DFT results

compound & space group & functional & result & experiment \\
\hline
Li2TiO3 & C2/m & DFT (r2SCAN) & calculated density 3.46 g cm⁻³; energy relative to competing phases -56 meV/atom; cohesive energy per atom 5.60 eV/atom & Li2TiO3 (C2/c): density 3.42 g/cm³ \\
Ni2In-type barium difluoride & - & hybrid DFT (HSE06) & calculated energy band gap 7.94 eV & BaF2 (Fm-3m): band gap 10.6 eV (probably a direct gap, at 298 K, by two-photon absorption) \\
LN & No. 46 & DFT (r2SCAN) & net spin moment 0.00 Bohr magnetons per atom & - \\
OPYZn & No. 166 & DFT (r2SCAN) & average volume per atom 16.4 Å^3/atom & - \\